DFT results

Hf2NbInC (hafnium niobium indium carbide) in P4/mmm, No. 123 was studied in DFT (PBEsol), where its lowest optical phonon frequency at Γ (imaginary shown as negative) equals 116.4 1/cm.
Within DFT (PBEsol), Be2SSe in P-4m2 (-0.8% uniaxial strain along [110]) is found to have a mean atomic volume of 15.4 A^3/atom.
Within DFT (PBEsol), Cd2MgS2Te in Imm2 (remark: doubtful) is found to have a mean high-frequency relative permittivity of 6.238 and a long-wavelength refractive index n_∞ averaged over polarisation directions of 2.498.
the Sc-Mn-Ni-Pt compound ScMnNiPt in F-43m, No. 216 (on the lattice of ScMnRhPt) was studied in HISS, where its magnetic moment per atom equals 1.50 μB/atom.
KNaCu2Br4 (potassium sodium copper bromide) in I222, No. 23 was studied in DFT (r2SCAN), where its enthalpy of formation equals -1.18 eV per atom.
Within DFT (r2SCAN), VGeW in I4mm is found to have a mass density of 11.77 g/cm³, a mean nearest-neighbor separation of 2.659 angstrom, an a of 3.241 angstrom, a unit-cell edge length c of 8.254 angstrom and a mean distance between the germanium site and the 8 closest atoms of 2.685 angstrom.
Within PET-MAD-S 1.6 (machine-learned potential), Nb3MoRu2 in Cmmm (+1.5% biaxial strain in the (001) plane, other dimensions held) is found to have a strain energy per atom of 10.15 meV per atom and an average in-plane normal stress (+ tensile, − compressive) of 6.599 GPa.
LuZrF6 in Fm-3m was studied in MS0, where its mean atomic volume equals 19.0 A^3/atom.
WC-type ZrSe in P-6m2 was studied in hybrid DFT (HSE06), where its density of states within about 0.2 eV of the Fermi energy equals 0.070 states/eV per atom.
Na2ZnHfSeS3 in Cm was studied in MS-B86bl, where its average electron effective mass equals 0.64 m₀.
Within DFT (r2SCAN), BaCaZn2Ge2 (barium calcium zinc germanide) in P-3m1, No. 164 is found to have a density of states within about 0.2 eV of the Fermi energy of 0.170 states/eV per atom.
Within hybrid DFT (HSE06), the Pd-Ga-Al compound Pd2GaAl2 in C2/m, No. 12 is found to have a density of states within about 0.4 eV of the Fermi energy of 0.204 states/eV per atom.
the Ti-Au-Zn compound TiAu2Zn in P4/mmm, No. 123 was studied in DFT (r2SCAN), where its product of resistivity and electron mean free path along the c direction equals 12.72 10⁻¹⁶ Ω m².
Within DFT (LDA), α-CdSO4 in Pmn21 (at 2 GPa) is found to have a mean atomic volume of 11.3 A^3/atom. In experiments on CdSO4 (Pmn21) at ambient pressure, the volume is 12.12 Å³/atom (diffraction).
the Ba-Sc-Ga compound BaScGa in P4/nmm, No. 129 was studied in hybrid DFT (HSE06), where its calculated bandgap energy equals 0.00 eV.
VCr3W2 in Amm2 was studied in hybrid DFT (HSE06), where its incompressibility equals 288 GPa.
Hf3Al2B4 (hafnium aluminum boride) in R32, No. 155 was studied in HISS, where its mean atomic volume equals 12.3 A^3/atom.
chalcopyrite BeSiN2 (-0.75% biaxial strain in the (100) plane) was studied in DFT (r2SCAN), where its strain energy per atom equals 1.435 meV per atom and its average in-plane normal stress (+ tensile, − compressive) equals -3.416 GPa.
MgZn3Se4 (magnesium zinc selenide) in Pm, No. 6 was studied in DFT (r2SCAN), where its calculated bandgap energy equals 2.11 eV.
SnLu4C2Sb in P-6m2, No. 187 (on the lattice of Sc4SnC2Sb) was studied in BEEF-vdW, where its density of states within about 0.2 eV of the Fermi energy equals 0.316 states/eV per atom.
Tl3BiTe4 in I4/mmm was studied in DFT (PBEsol), where its c33 equals 58.29 GPa, its c44 equals 7.22 GPa, its Hill-averaged Poisson ratio equals 0.363, its longitudinal wave speed c_L in a polycrystal equals 2.560 km s⁻¹, its S-wave velocity of the polycrystalline material equals 1.187 km s⁻¹ and its Θ_D (elastic) equals 125.3 K.
Within SevenNet-l3i5 (machine-learned potential), LiLaS2 (lithium lanthanum sulfide) in R-3m, No. 166 is found to have a mean atomic volume of 23.3 A^3/atom.
Within DFT (LDA), BaMgPd2In2 in P-3m1 is found to have a lowest optical phonon frequency at Γ (imaginary shown as negative) of 65.19 1/cm.
Within BEEF-vdW, SrCaSb (strontium calcium antimonide) in I4/mmm, No. 139 (at 4 GPa) is found to have a mean atomic volume of 31.9 A^3/atom.